First-principles data

| formula | symmetry | functional | remark | result | expt. |
|---|---|---|---|---|---|
| sodium zinc gallium oxide (NaZn2GaO4) | I-42m | HSE | - | volumetric mass density 4.825 g/cm^3; mean nearest-neighbour (NN) spacing 1.934 Å; a-axis lattice constant 4.812 Å; c 8.545 Å; mean interatomic distance between zinc and its 4 nearest neighbouring atoms 1.993 Å | - |
| Al6P2As3Sb | Pmm2 | PET-OMAD-S+D3(BJ) (machine-learned potential) | - | lowest optical phonon frequency at Γ (imaginary shown as negative) 55.11 cm⁻¹; average κ_L at 300 K 19.91 W/(m·K); average lattice thermal conductivity of the isotopically pure crystal at 300 K 20.02 W/(m·K) | - |
| NbSi2 (niobium disilicide) | Cmcm | GGA-PBEsol | - | atomic volume 15 Å³/atom | NbSi2 (P6222): volume = 14.60 Å³/atom (diffraction) |
| PtZn3 | I4/mmm | r²SCAN | - | basal-plane ρλ 9.997 10⁻¹⁶ Ω m²; ρλ figure of merit for c-axis transport 17.09 10⁻¹⁶ Ω m² | - |
| Ta-Nb-Cd-Ag compound Ta3Nb3Cd3Ag | Amm2 | r²SCAN | - | mean interatomic distance between niobium and its 8 nearest neighbouring atoms 2.889 Å | - |
| Ga3BP4 | R3m | GFN1-xTB (tight binding) | - | elastic stiffness constant C44 39.10 GPa; ν_H 0.291; empirical Vickers hardness estimate 6.072 GPa; aggregate compressional wave velocity V_P 6.179 km/s; aggregate shear-wave velocity V_S 3.353 km/s; Debye temperature from elastic constants 410.6 K | - |
| Be2HgZnSe4 | P3m1 | r²SCAN | without LO-TO splitting | top zone-centre optical mode 545 cm⁻¹ | - |
| ReAlPb | P4/nmm | r²SCAN | - | density of states within about 0.2 eV of the Fermi energy 0.576 states/eV per atom | - |